SrPdH$_{2}$ [R$\bar{3}$m] was studied in HSE06, where its calculated band gap equals 1.43 eV.
TiZn$_{2}$Sb [I$\bar{4}$m2] (in the unit cell of ZrZn$_{2}$Sb) was studied in PBEsol+DMFT, where its calculated band gap equals 0.00 eV.
Within r2SCAN, NiZnSi [P4$_{2}$/mmc] is found to have a calculated band gap of 0.00 eV.
Within HSE06, In3Te [R-3m] is found to have a calculated band gap of 0.00 eV.
Within B3PW91, InAlSb$_{2}$ [R3m] (biaxial ε$_{∥}$ = -0.75%, (0001) plane) is found to have a calculated band gap of 1.39 eV.
Within PBEsol, Zr$_{2}$AuC [R$\bar{3}$m] is found to have a calculated band gap of 0.00 eV.
BaBi$_{2}$S$_{4}$ [Cmcm] (in the unit cell of SrBi$_{2}$S$_{4}$) was studied in DD-r2SCANH+SOC, where its calculated band gap equals 0.83 eV.
InAlPSb [Pmm2] (biaxial ε$_{∥}$ = -1%, (001) plane) was studied in LDA, where its calculated band gap equals 0.37 eV.
Within PBEsol+SOC, BaMn2Sn2 [I4/mmm] (+2.25% shear strain between [100] and [001]) is found to have a calculated band gap of 0.00 eV.
YGa$_{3}$O$_{6}$ [R3] was studied in HSE06, where its calculated band gap equals 4.68 eV.
As measured, Ba2IrO4 (I4/mmm) has a band gap of 0.11 eV (film, 295 K, optical absorption edge). Within HSE12+SOC, Ba$_{2}$IrO$_{4}$ [I4/mmm] is found to have a calculated band gap of 0.00 eV.
BaCaTe$_{2}$ [R3m] (in the unit cell of BaSrTe$_{2}$) was studied in PBEsol+D3(BJ), where its calculated band gap equals 1.80 eV.